orthorhombic Rh5CuAl6 (001) surface [Immm, No. 71], 12.8 Å thin film by rev-vdW-DF2 => work function 5.0 eV
tetragonal TiNiAl2 [P4/mmm, No. 123], neutral Ti antisite on the Ni site (TiNi), 32 atoms/cell by vdW-DF2 => density of states within about 0.4 eV of the Fermi level 0.641 states/eV per atom
Ta10BiSb [C2/m] by HSE06 hybrid DFT (remark: doubtful: it includes the strain energy of another functional's geometry) => energy of mixing from Ta5Bi and Ta5Sb in the Cmmm structure 2.232 meV/atom
BaSeAsPO8 [Cm] by DFT (PBEsol) => volume 14 Å³/atom
ScCoCuSn [F-43m], neutral Cu vacancy, 32-atom cell by r2SCAN+rVV10 => spin polarisation near the Fermi level -48.49 %, net spin moment of the cell 10.98 μB, largest spin moment on one atom 1.725 μB
tetragonal Ti3Ag (100) surface [P4/nmm, No. 129], 8.6 Å thin film by SCAN+rVV10 (remark: doubtful: it includes the strain energy of another functional's geometry) => surface energy 2.1 J/m2
tetragonal Ti5Pt4Pd (110) surface [P4/mmm, No. 123], 3.9 Å thin film by HSE06 hybrid DFT => work function 4.1 eV
tetragonal CaY2O2 (100) surface [I4/mmm, No. 139], 7.8 Å thin film by r2SCAN meta-GGA => mean distance to the nearest neighbour 2.430 Å, distance between the film's outermost nuclei 6.659 Å, shortest distance between two atoms 2.158 Å
tetragonal LaTi2Rh2 [I4/mmm, No. 139] by r2SCAN meta-GGA => lattice constant a 4.301 Å, lattice constant c 10.78 Å, density 7.338 g/cm³, mean distance to the nearest neighbour 2.687 Å, shortest distance between two atoms 2.525 Å
ZrBr2I2 [P-1] by r2SCAN+D3(BJ) => calculated widest gap near the Fermi level 2.388 eV, calculated gap between filled and empty levels 2.388 eV
Ca3Ni2Sn4 [C2/m], (010) surface, 6.8 Å film by HSE06 hybrid DFT => work function 3.8 eV
Ba4Mg5Y, (110) film, about 12 Å thick (on the ordered crystal's own axes), with La for the outermost Ba by HSE06 hybrid DFT => calculated band gap 0.0 eV
CdS [Cm], P substituting for S (site 4 of 6), 1 in 24 by r2SCAN meta-GGA => lattice constant a 7.187 Å, lattice constant b 4.150 Å, lattice constant c 20.58 Å, mean distance from the doped site to its 4 nearest neighbours 2.525 Å, change in volume per atom 0.056 %
Pt3Au2Cu4 [C2/m], (100) surface, 8.0 Å film by rev-vdW-DF2 => density of states within about 0.2 eV of the Fermi level 0.634 states/eV per atom
FePt6Cu [Fm-3m], neutral Fe-on-Cu antisite, 32-atom cell by TM (remark: not the ground state; doubtful) => net spin moment of the cell 20.83 μB
orthorhombic FePtPd2Ni4 [Pmmm, No. 47] by TM => density of states within about 0.4 eV of the Fermi level 1.071 states/eV per atom, spin polarisation near the Fermi level -49.47 %, largest spin moment on one atom 3.042 μB
tetragonal FeCo2Pt5Ni2 [P4/mmm, No. 123] by SevenNet-l3i5 (machine-learned potential) => shear modulus (Hill average) 101.1 GPa, Young's modulus (Hill average) 267.8 GPa, elastic constant C11 479.8 GPa, elastic constant C12 142.8 GPa, elastic constant C13 200.2 GPa, elastic constant C33 288.3 GPa
monoclinic AgCu2 [Cm, No. 8], Co at the Cu position (CoCu) (site 3 of 6), 1-in-24 replacement by vdW-DF2 (remark: doubtful: it includes the strain energy of another functional's geometry) => substitution energy 0.6 eV
orthorhombic zirconium diselenide [Pca2_1, No. 29] by HSE06@PBE => calculated band gap 1.5 eV; vs measured: ZrSe2 (P-3m1): band gap 1.18 eV
tetragonal FeCoNi3 (100) surface [I4mm, No. 107], 3.7 Å thin film by HSE06 hybrid DFT (remark: doubtful: the cells may be in different spin or electronic states, so their differences needn't come from the stated change) => density of states within about 0.2 eV of the Fermi level 0.328 states/eV per atom, spin polarisation near the Fermi level -22.33 %
SrGaAlSe4 [P4/nbm] by HSE12 => calculated band gap 3.1 eV
cubic IrIn2 (110) surface [Fm-3m, No. 225], 11.2 Å thin film by optB88-vdW (remark: doubtful: it includes the strain energy of another functional's geometry) => surface energy 1.1 J/m2
tetragonal Zn2GaPN4 (100) surface [I-4, No. 82], 4.5 Å thin film by vdW-DF2 (remark: doubtful: it includes the strain energy of another functional's geometry) => surface energy 2.2 J/m2
La2InGe [Amm2], neutral La vacancy (next to 4 Ge and 3 In), 28-atom cell, from the pure elements by DFT (PBEsol) => formation energy 3.0 eV
rhombohedral Mg4Au2Sn [R-3m, No. 166], Pb at the Sn position (PbSn), 1-in-4 replacement by r2SCAN+SOC => substitution energy 0.1 eV
trigonal tantalum disilicide [P3_112, No. 151], Sc at the Ta position (ScTa), 1-in-9 replacement by MACE-MPA-0 (machine-learned potential) => substitution energy 0.5 eV
NiCu4 [I4/mmm], (101) surface, 5.0 Å film by PET-OMat-S (machine-learned potential) => surface energy 1.8 J/m2
rhombohedral In3Al2PSb4 (11-20) surface [R3m, No. 160], 6.6 Å thin film by HSE06 hybrid DFT => calculated band gap 0.8 eV
orthorhombic La4Te7 [Cmm2, No. 35], neutral missing La atom (VLa), 33 atoms/cell by HSE06 hybrid DFT => density of states within about 0.4 eV of the Fermi level 0.240 states/eV per atom
orthorhombic H2HgNCl [Pmma, No. 51], neutral interstitial H (H(i)), 40-atom cell, μ_i = μ_i(pure element) by PBEsol+D3(BJ) (remark: doubtful: it includes the strain energy of another functional's geometry) => formation energy 0.6 eV
orthorhombic YCoAl2 (001) surface [Cmcm, No. 63], 14.0 Å thin film by DFT (PBEsol) => work function 4.0 eV
cubic IrSn2 [Fm-3m, No. 225] by MN15-L => density of states within about 0.4 eV of the Fermi level 0.389 states/eV per atom